DFT results

- CsKLi4AsP (Pmm2): r2SCAN+rVV10 conduction-band effective mass 0.30 m_e
- TaIr (Cmmm): r2SCAN (remark: without LO-TO splitting) highest phonon wavenumber at q = 0 (without LO–TO splitting) 185 cm^-1
- LiTeO3F (C2/m): SevenNet-l3i5+D3(BJ) (machine-learned potential) (remark: doubtful: it relaxed to a cell whose proportions differ from the given one's by over 8%) cell volume per atom 14.2 Å³/atom
- Mg2ZnHg3Se3Te3 (Cm): PET-MAD-S 1.6 (machine-learned potential) cell volume per atom 30.3 Å³/atom
- Mg6TeS5 (Cm): LDA (remark: doubtful: it includes the strain energy of another functional's geometry) formation energy from the elements -1.38 eV atom⁻¹
- CdMg2SeTe2 (I-4m2): PET-OMAD-S (machine-learned potential) K0 39 GPa
- FeIr3 (P4/mmm): r2SCAN cell volume per atom 13.8 Å³/atom
- Al3AsSb2 (I-4m2), (001)-plane biaxial strain: -1.2%: DD-RSH-CAM calculated lowest direct band-gap energy E_dir 1.536 eV
- BaAuIn5 (P4/mmm): HSE06 cell volume per atom 27.6 Å³/atom
- Pb5GeSe6 (C2/m): LDA calculated band gap 0.29 eV
- SnSi2 (I-4m2), external pressure of 2 GPa: r2SCAN (remark: without LO-TO splitting) highest phonon wavenumber at q = 0 (without LO–TO splitting) 454 cm^-1
- Ti2Cu3Ag (P-6m2): HISS cell volume per atom 14.2 Å³/atom
- Au3SbSe4 (P-43m): HSE06 cell volume per atom 23.6 Å³/atom
- BaSrAgBi (F-43m), external pressure of 4 GPa: BLYP cell volume per atom 33.3 Å³/atom
- Sr2Al3Sn (R-3m): rSCAN electronic density of states near the Fermi level (within about 0.2 eV) 0.410 states/eV per atom
- CuNiO2 (Pmmm): HSE06 (remark: doubtful: it relaxed to a cell whose proportions differ from the given one's by over 8%) highest spin moment of any atom 1.703 μ_B
- MgTa2O6 (C2/m): r2SCAN lowest Γ-point phonon frequency excluding acoustic modes (imaginary reported as negative) -105.3 cm^-1, relative permittivity εr (electronic contribution, averaged over directions) 3.855, directionally averaged long-wavelength refractive index 1.963 [experiment: MgTa2O6 (P42/mnm): refractive index 2.07 (in the basal plane, direct focusing in a polarizing microscope)]
- ordered AlP0.8Sb0.2 (I-4m2): PBEsol calculated band gap 0.60 eV
- Ga3AlSbP2N (Pmm2): PBEsol electronic density of states near the Fermi level (within about 0.4 eV) 0.119 states/eV per atom, Voigt–Reuss–Hill shear modulus 43.42 GPa, Young's modulus (Voigt–Reuss–Hill average) 110.9 GPa, highest Γ-point phonon frequency of the simulation cell 516.3 cm^-1, energy of mixing ΔE_mix (reference states: Ga3AlSb3N and Ga3AlP3N, both in space group Pmm2) 5.481 meV per atom, ν (Hill average) 0.277
- HfSnS3Se (Pm): r2SCAN+D3(BJ) calculated lowest direct band-gap energy E_dir 1.140 eV
- Ti4NbMo3N4 (I4mm): r2SCAN (remark: doubtful: the cells may differ in a second way, such as a distortion that only some of them made, so their differences needn't come from the stated change) energy of mixing ΔE_mix (reference states: TiMoN and TiNbN, both in space group P4/nmm) 25.36 meV per atom
- Nb2S (P4/nmm), uniaxially strained by +3% along [110], zero transverse strain: HSE06+D3(BJ) electronic density of states near the Fermi level (within about 0.2 eV) 0.482 states/eV per atom, total energy per atom referenced to zero strain 17.05 meV per atom, axial stress under uniaxial loading (tensile positive) 10.88 GPa
- NbPtTl (F-43m): r2SCAN formation energy from the elements -0.22 eV atom⁻¹
- Ti6Sn2O (P-3m1): HSE06 (remark: doubtful: it includes the strain energy of another functional's geometry) formation energy from the elements -0.91 eV atom⁻¹
- GeO (Pmn21): rVV10 unit cell dimension a 3.074 Å, length of lattice vector b 4.575 Å, lattice parameter c 4.734 Å, ρ_calc 4.422 g/cc, mean nearest-neighbour distance 1.959 Å
- RbLiH2Cl4 (I422): PBEsol formation energy from the elements -1.18 eV atom⁻¹
- LiCu3 (Pm-3m), +2.4% shear strain between [110] and [001]: HSE06 lowest Γ-point phonon frequency excluding acoustic modes (imaginary reported as negative) 156.5 cm^-1
- Mo3N (R-3c): r2SCAN ρ_calc 9.540 g/cc, mean nearest-neighbour distance 2.073 Å, unit cell dimension a 5.070 Å, lattice parameter c 14.16 Å, Mo-site bond length averaged over the 2 nearest neighbours 2.073 Å
- CdY2SiO6 (R-3), cell parameters taken from CdLa2SiO6: PBEsol (remark: without LO-TO splitting) highest phonon wavenumber at q = 0 (without LO–TO splitting) 671 cm^-1
- Ba2CoAuN (P4/mmm): PET-OMat-S (machine-learned potential) cell volume per atom 24.1 Å³/atom
- Si6CSn2Ge3 (C2), (001)-plane biaxial strain: -0.8%: SevenNet-0 (machine-learned potential) cell volume per atom 20.7 Å³/atom
- RhBr3 (C2/m), external pressure of 2 GPa: r2SCAN+D3(BJ) calculated lowest direct band-gap energy E_dir 1.441 eV